Calculated properties

germanium ditelluride (GeTe₂) in P3̄m1, no. 164
functional: DFT (PBEsol)
cell parameter a: 4.094 Å
length of lattice vector c: 5.510 Å
mass density: 6.805 g/cm³
mean NN distance: 2.884 Å
average bond length from Te to its 6 closest atoms: 3.059 Å

PbO2 in I41/amd
functional: r2SCAN meta-GGA
cell parameter a: 4.227 Å
length of lattice vector c: 10.75 Å
mass density: 8.271 g/cm³
mean NN distance: 2.172 Å
average bond length from Pb to its 6 closest atoms: 2.174 Å
expt.: PbO2 (P42/mnm): density 9.37 g/cm³ (298 K)

Cu2SiO3 in Cmc21
functional: DFT (PBEsol)
remark: doubtful
cell parameter a: 9.393 Å

PbTe in P63/mmc
functional: HSE06 hybrid DFT
cell parameter a: 4.531 Å
length of lattice vector c: 7.915 Å
mass density: 7.901 g/cm³
mean NN distance: 3.280 Å
smallest first-neighbour distance of tellurium: 3.280 Å
maximum first-shell Te–neighbour separation r_max: 3.280 Å
expt.: PbTe (altaite, Fm-3m): density 8.16 g/cm³ (293 K)

ζ′-Au₅Sn
functional: r2SCAN meta-GGA
cell parameter a: 5.130 Å
length of lattice vector c: 14.52 Å
mass density: 16.61 g/cm³
mean NN distance: 2.930 Å
smallest first-neighbour distance of gold: 2.918 Å
maximum first-shell Au–neighbour separation r_max: 2.989 Å
expt.: a = 5.092, c = 14.333 Å (diffraction), density 17.08 g/cm³ (ζ', hcp)

RuRh₄Ti₅ in P4/mmm, no. 123
functional: r2SCAN meta-GGA
cell parameter a: 3.130 Å
length of lattice vector c: 14.98 Å
mass density: 8.512 g/cm³
mean NN distance: 2.667 Å

InAlMo₂O₈ in P3̄m1, no. 164, +1% biaxial strain in the (0001) plane
functional: r2SCAN meta-GGA
cell parameter a: 5.629 Å
length of lattice vector c: 7.136 Å
mass density: 3.915 g/cm³
mean NN distance: 1.866 Å
smallest first-neighbour distance of oxygen: 1.720 Å
maximum first-shell O–neighbour separation r_max: 1.899 Å

TiVMo6 in P4/mmm
functional: r2SCAN meta-GGA
cell parameter a: 4.419 Å
length of lattice vector c: 6.259 Å
mass density: 9.162 g/cm³
mean NN distance: 2.701 Å

SrNiSi₂ in R3̄m, no. 166
functional: r2SCAN meta-GGA
cell parameter a: 3.909 Å
length of lattice vector c: 17.16 Å
mass density: 4.441 g/cm³
mean NN distance: 2.551 Å

TiPd₂Zn₃ in P4mm, no. 99
functional: r2SCAN meta-GGA
cell parameter a: 3.183 Å
length of lattice vector c: 8.597 Å
mass density: 8.711 g/cm³
mean NN distance: 2.650 Å

MoSi2-type Au₂Al in I4/mmm, no. 139, +1.6% uniaxial strain along [110]
functional: r2SCAN meta-GGA
cell parameter a: 3.364 Å
length of lattice vector c: 8.733 Å
mass density: 14.14 g/cm³
mean NN distance: 2.725 Å
smallest first-neighbour distance of aluminum: 2.725 Å
maximum first-shell Al–neighbour separation r_max: 3.364 Å

La2AuAg3 in Pmm2, at 4 GPa
functional: r2SCAN meta-GGA
cell parameter a: 3.537 Å
unit-cell parameter b: 4.754 Å
length of lattice vector c: 8.240 Å
mass density: 9.568 g/cm³
mean NN distance: 2.898 Å
smallest first-neighbour distance of lanthanum: 3.218 Å

ordered Ba₀.₅Sr₀.₅Bi₅ in C2/m, no. 12
functional: DFT (PBEsol)
cell parameter a: 8.664 Å
unit-cell parameter b: 11.10 Å
length of lattice vector c: 8.601 Å
mass density: 9.782 g/cm³
mean NN distance: 3.223 Å
conventional unit-cell parameter β: 108.1 °

Zn₃Al in C2/m, no. 12, +1% biaxial strain in the (010) plane
functional: r2SCAN meta-GGA
cell parameter a: 8.863 Å
length of lattice vector c: 4.760 Å
mean NN distance: 2.660 Å
smallest first-neighbour distance of zinc: 2.656 Å

Sn3GeO8 in P-4m2
functional: r2SCAN meta-GGA
cell parameter a: 3.932 Å
length of lattice vector c: 9.947 Å
mass density: 6.011 g/cm³
mean NN distance: 1.980 Å
smallest first-neighbour distance of tin: 2.032 Å
maximum first-shell Sn–neighbour separation r_max: 2.099 Å

tetragonal germanium dioxide
functional: DFT (PBEsol)
cell parameter a: 4.426 Å
length of lattice vector c: 2.887 Å
mass density: 6.144 g/cm³
mean NN distance: 1.885 Å
average bond length from Ge to its 6 closest atoms: 1.896 Å
expt.: a = 4.396 Å (298 K, X-ray powder diffraction), density 6.3 g/cm³ (tetragonal)

In₂PbGeTe₂ in Cm, no. 8, +1% biaxial strain in the (001) plane
functional: rVV10
cell parameter a: 7.870 Å
unit-cell parameter b: 4.542 Å
length of lattice vector c: 12.62 Å
mass density: 5.754 g/cm³
mean NN distance: 2.825 Å
smallest first-neighbour distance of germanium: 2.682 Å

Ru₄NiPdAl₄ in Amm2, no. 38
functional: DFT (PBEsol)
cell parameter a: 4.165 Å
unit-cell parameter b: 4.166 Å
length of lattice vector c: 15.17 Å
mass density: 8.549 g/cm³
mean NN distance: 2.543 Å
smallest first-neighbour distance of aluminum: 2.520 Å

BeInAlSe₄ in I4̄, no. 82
functional: r2SCAN meta-GGA
cell parameter a: 5.629 Å
length of lattice vector c: 10.72 Å
mass density: 4.562 g/cm³
mean NN distance: 2.326 Å
average bond length from Se to its 3 closest atoms: 2.420 Å

Sc₃ZnAl₂ in P4/mmm, no. 123, -3% biaxial strain in the (110) plane
functional: r2SCAN meta-GGA
cell parameter a: 3.284 Å
length of lattice vector c: 10.06 Å
mass density: 3.893 g/cm³
mean NN distance: 2.814 Å
smallest first-neighbour distance of zinc: 2.783 Å
maximum first-shell Zn–neighbour separation r_max: 2.864 Å

InAl₂N₃ in I4̄m2, no. 119, at 10 GPa
functional: r2SCAN meta-GGA
cell parameter a: 3.177 Å
length of lattice vector c: 13.55 Å
mass density: 5.122 g/cm³
mean NN distance: 1.914 Å
smallest first-neighbour distance of indium: 2.103 Å
maximum first-shell In–neighbour separation r_max: 2.103 Å

InO in I4/mmm, at 2 GPa
functional: r2SCAN meta-GGA
cell parameter a: 3.897 Å
length of lattice vector c: 9.454 Å
mass density: 6.053 g/cm³
mean NN distance: 2.187 Å
smallest first-neighbour distance of indium: 2.187 Å
maximum first-shell In–neighbour separation r_max: 2.187 Å

CaCu₄As₂ in R3̄m, no. 166
functional: r2SCAN meta-GGA
cell parameter a: 4.119 Å
length of lattice vector c: 22.66 Å
mass density: 6.645 g/cm³
mean NN distance: 2.517 Å

moganite (silica), -1.5% biaxial strain in the (100) plane
functional: r2SCAN meta-GGA
cell parameter a: 13.76 Å
unit-cell parameter b: 4.794 Å
length of lattice vector c: 8.583 Å
mass density: 2.703 g/cm³
mean NN distance: 1.611 Å
smallest first-neighbour distance of oxygen: 1.611 Å
expt.: unstrained SiO2 (γ-tridymite (orthorhombic)): density 2.26 g/cm³ (293 K)